C4 Si1 Ta2 Ti1 (P3m1, no. 156), under biaxial strain of +2% in the (101̄0) plane by r2SCAN+SOC → volume 13.1 Å³ per atom
Cl6 Ir1 Li1 Tl1 (P312, no. 149) by LDA (remark: doubtful: it includes the strain energy of another functional's geometry) → formation energy -1.14 eV per atom
ordered Ta₀.₇₅Nb₀.₂₅N (Imm2, no. 44) by r2SCAN → formation energy -1.36 eV per atom
Ge2SeTe (P21/m) by rev-vdW-DF2 → computed smallest direct gap 0.363 eV
fluorite-type LaH₂ by MACE-MPA-0 (machine-learned potential) → bulk modulus 74 GPa [measured: bulk modulus 66.7 GPa (at room temperature, by high-pressure x-ray diffraction)]
Mo1 S3 Se1 W1, 2D form, uniaxial strain of +2% in the sheet plane, transverse to the shortest primitive vector, no Poisson relaxation by Stillinger-Weber (force field) → lowest optical phonon at the zone centre (negative if imaginary) 129.0 cm⁻¹
Mo2 Ti2 V1 (R3̄m, no. 166), P = 4 GPa by HSE12s → density of states within about 0.2 eV of the Fermi level 0.979 states/eV per atom
Te4 Ti1 W1 (Cm, no. 8) by r2SCAN-L → density of states within about 0.2 eV of the Fermi level 0.662 states/eV per atom
Pt2 Ru3 Sc6 (Immm, no. 71) by r2SCAN+SOC → volume 17.9 Å³ per atom
Ca1 In1 Sb1 Se1 (R3m, no. 160) by SevenNet-l3i5 (machine-learned potential) → shear modulus (Hill average) 3.50 GPa, Young's modulus (Hill average) 10.12 GPa, elastic constant C11 43.71 GPa, elastic constant C12 24.87 GPa, elastic constant C13 22.45 GPa, elastic constant C33 45.22 GPa
Ca1 N1 Ta3 (Cmcm, no. 63) by r2SCAN → formation energy -0.13 eV per atom
Mg3Hg2Se5 (I-4m2), +1.5% biaxial strain in the (001) plane, other dimensions held by r2SCAN → mean electron effective mass 0.14 electron masses
C1 Fe1 Y2 (Immm, no. 71) by r2SCAN → density of states within about 0.2 eV of the Fermi level 0.484 states/eV per atom, mean Fermi velocity 3.414 10⁵ m/s, spin polarisation near the Fermi level -9.43 %, largest spin moment on one atom 1.774 μB
HfTi2SnS8 (P3m1), at 3 GPa by HSE06+D3 → computed smallest direct gap 1.213 eV, hole mass (harmonic mean over directions) 0.773 m_e
As3 Pd4 Sb1 Sr2 (P4̄m2, no. 115) by PET-MAD-S 1.6 (machine-learned potential) (remark: without LO-TO splitting) → highest zone-center phonon frequency 207 cm⁻¹
Co2 Mo3 Ni1 Si3 (P3m1, no. 156), under uniaxial strain of +2% in the [11̄00] direction, other dimensions fixed by r2SCAN → mean distance to the nearest neighbour 2.356 Å, shortest distance from Si to its first shell of neighbours 2.270 Å, longest distance from Si to its first shell of neighbours 2.858 Å
C2 Ni2 Y1 (Fddd, no. 70) by PBEsol → formation energy -0.07 eV per atom
Ga4 Hf1 La2 Sc1 (P4/mmm, no. 123) by revTPSS → density of states within about 0.2 eV of the Fermi level 0.665 states/eV per atom
C1 Nb1 Si1 Ti1 (R3m, no. 160) by r2SCAN → volume 13.6 Å³ per atom
Cd1 Te2 Tl2 (P2₁/m, no. 11) by PBEsol → formation energy -0.18 eV per atom
Pb2Cd3SnS6 (P3m1) by HSE06 → onset of strong absorption (10 per μm) 1.802 eV, reflectance at 589 nm 39.79 %, refractive index at 589 nm 4.159, extinction coefficient at 589 nm 1.007, refractive index at 193 nm 1.214, extinction coefficient at 193 nm 1.807
Ca1 Ir3 La1 Rh1 (R3̄m, no. 166), in the SrCaIr₃Rh lattice by SG4 → density of states within about 0.4 eV of the Fermi level 0.802 states/eV per atom
Rb2 Sb2 Se3 Te1 (P1, no. 1) by PBEsol → elastic Debye temperature 110.9 K
Ge1 Mo3 (P6₃/mmc, no. 194) by LDA → density of states within about 0.2 eV of the Fermi level 0.663 states/eV per atom
C5 Nb2 Si2 Zr1 (P3m1, no. 156), P3m1 ordering, 30% unlike pairs by PET-OMat-S (machine-learned potential) → elastic Debye temperature 454.8 K
S1 Zr1 (P4/nmm, no. 129), under biaxial strain of +1.5% in the (110) plane by vdW-DF3-opt2 → density of states within about 0.2 eV of the Fermi level 0.710 states/eV per atom, mean Fermi velocity 4.565 10⁵ m/s, energy relative to the unstrained cell 7.281 meV/atom, mean in-plane stress, positive in tension 4.363 GPa
Co4 Fe1 Sn1 Zn2 (P4/mmm, no. 123) by PBEsol → volume 12.0 Å³ per atom
Pt5ZnSi (P4/mmm) by SG4 → elastic constant C44 94.19 GPa, Poisson's ratio (Hill average) 0.340, longitudinal speed of sound in a polycrystal 4.566 km/s, transverse speed of sound in a polycrystal 2.248 km/s, elastic Debye temperature 305.5 K
Y4AsSb2Se (P2/m) by PBEsol → volume 26.0 Å³ per atom
Al2 Ge1 P4 Sn1 (Fmm2, no. 42) by HSE06 → computed band gap 0.00 eV
Al1 As3 B1 Ga1 (Cm, no. 8) by PBEsol (remark: doubtful) → mean electronic relative permittivity 11.86, long-wavelength refractive index (mean over directions) 3.443
LaCoGaSi (Cmcm) by PBEsol+DMFT → largest lasting moment of a d shell in the paramagnet 0.184 μB, largest instantaneous moment of a d shell 1.390 μB, mass enhancement of the quasiparticles 1.208